Computed values

chalcopyrite LiInTe2 (I-42d) by revPBE => mean atomic volume 35 Å³ per atom
Ag3AuCl4 (#215) by optB88-vdW => effective mass of electrons 0.25 mₑ
LaPdInO4 (#107), external pressure of 8 GPa by DFT (PBE) => mean atomic volume 13 Å³ per atom
Cu5NiSn2 (#25), uniaxial [010] strain of +1.6%, laterally clamped by r2SCAN meta-GGA => N(E) within ~0.2 eV of EF 0.348 states/eV per atom
ScIn2GaO6 (#146) by DFT (PBEsol) => stiffness matrix element C33 239.8 GPa, stiffness matrix element C44 67.76 GPa, ν (Hill average) 0.328, aggregate compressional wave velocity VP 6.620 km/s, polycrystalline transverse sound velocity 3.350 km/s, Debye temperature from elastic constants 492.5 K
BaCu (#194), +3.6% biaxial strain in (11-20), no Poisson relaxation by DFT (PBE) => mean nearest-neighbor separation 2.985 Å, smallest first-neighbour distance of barium 3.350 Å, distance from barium to the furthest atom in its first coordination sphere 3.409 Å
GaGe2SbTe5 (#156) by DFT-LDA => ΔEf -0.1 eV per atom
W3Mo5N8 (P-3m1), -2% uniaxial strain along [1-100] by r2SCAN meta-GGA => mean atomic volume 10 Å³ per atom
B2 RuAl (Pm-3m), +2.4% biaxial strain in the (001) plane by MACE-MPA-0 (machine-learned potential) => mean atomic volume 14 Å³ per atom; vs lab value: unstrained RuAl (Pm-3m): volume 13.39 Å³/atom (diffraction)
bismuth trifluoride (#62), -1% equibiaxial strain in (001) by DFT (PBEsol) => calculated electronic band gap 5.0 eV
HfNiGe2Si2 (#22) by DFT (PBE) => ρ 7.702 g/cm^3, mean nearest-neighbor separation 2.687 Å, cell length a 5.038 Å, b-axis length 8.175 Å, c lattice constant 9.185 Å, mean Hf-site bond distance (CN = 10) 2.771 Å
zinc selenide (#216), in the unit cell of ZnS by DFT (PBEsol) => mean nearest-neighbor separation 2.317 Å, mean Se-site bond distance (CN = 4) 2.317 Å
SnGe3O8 (#71), uniaxially strained by -0.8% along [010] by DFT (PBEsol) => cell length a 5.968 Å, b-axis length 6.294 Å, c lattice constant 6.437 Å, ρ 6.382 g/cm^3, mean nearest-neighbor separation 1.905 Å, smallest first-neighbour distance of oxygen 1.876 Å
sodium indate (#166), +0.8% equibiaxial strain in (0001) by DFT (PBEsol) (remark: doubtful) => mh* (harmonic average over directions) 1.580 mₑ
TiVO4 (#14), uniaxially strained by -1.6% along [100] by DFT-LDA => N(E) within ~0.4 eV of EF 0.443 states/eV per atom, electron spin polarization in an energy window around EF 77.35 %, highest spin moment of any atom 0.876 μB
TiCrMn (#38) by DFT (PBE) => net magnetization 0.0 μB per atom
BaFI (#216), external pressure of 4 GPa by DFT-LDA (remark: without LO-TO splitting) => highest optical phonon frequency at Γ 158 1/cm
Zr4CN3 (#65), uniaxially strained by -2% along [001] by DFT (PBEsol) => N(E) within ~0.2 eV of EF 0.278 states/eV per atom
GeGaSbS4 (#119) by RPBE => ΔEf -0.1 eV per atom
zincblende zinc sulfide by DFT (PBE) => mh* (harmonic average over directions) 0.365 mₑ; vs lab value: hole mass 0.59 m_e (zincblende, 300 K)
ScCdInO4 (#160), external pressure of 7.5 GPa by DFT (PBEsol) => calculated electronic band gap 1.4 eV
BaPbHf2O6 (#8) by HSE06@PBE => calculated electronic band gap 5.1 eV
SrFeCO2 (#123), +1.2% equibiaxial strain in (100) by DFT (PBEsol) => mean atomic volume 12 Å³ per atom
Al6P3AsSb2 (#6) by DFT (PBEsol) => mean Al-site bond distance (CN = 4) 2.487 Å